Ga2PAs (Ima2) by B3LYP (remark: doubtful: it includes the strain energy of another functional's geometry) → energy per atom referenced to the P4̄m2 atomic arrangement 0.673 meV per atom
Co₂GeSi (P4/mmm), under an applied pressure of 8 GPa by GGA-PBE → cell length a 2.722 Å, unit-cell edge length c 6.035 Å, ρ_calc 8.118 g/cm^3, mean nearest-neighbour distance 2.401 Å, average nearest-neighbor distance at the 13-coordinate Co site 2.553 Å
Ni₄In₅Ga₃ (P4̄3m) by r2SCAN meta-GGA → formation energy per atom -0.19 eV atom⁻¹
L12 Ag3Au (Pm-3m) by MACE-MPA-0 (machine-learned potential) → volume 18.0 Å3/atom
HfZrN2 (R-3m), -2.25% biaxial strain in the (0001) plane by GGA-PBEsol → cell length a 3.120 Å, unit-cell edge length c 16.05 Å, ρ_calc 10.96 g/cm^3, mean nearest-neighbour distance 2.226 Å, minimum first-shell distance around N 2.208 Å, longest N–X distance (X = first-shell neighbor) 2.280 Å
TaMoS₂Se₂ (P3m1) by vdW-DF2 → electronic DOS in a window of about ±0.2 eV centered on the Fermi energy 0.449 states/eV per atom
SrLa₂Sn₃O₉ (P3̄m1), under an applied pressure of 10 GPa by GGA-PBEsol → cell length a 5.732 Å, unit-cell edge length c 7.017 Å, ρ_calc 7.199 g/cm^3, mean nearest-neighbour distance 2.167 Å, minimum first-shell distance around O 2.005 Å, longest O–X distance (X = first-shell neighbor) 2.044 Å
Ga₃AlO₆ (Cm) by HSE06@PBE → calculated energy gap 4.49 eV; vs experiment: Al0.5Ga1.5O3 (alloy, monoclinic beta, C2/m): band gap 5.15 eV (film, XPS energy loss onset)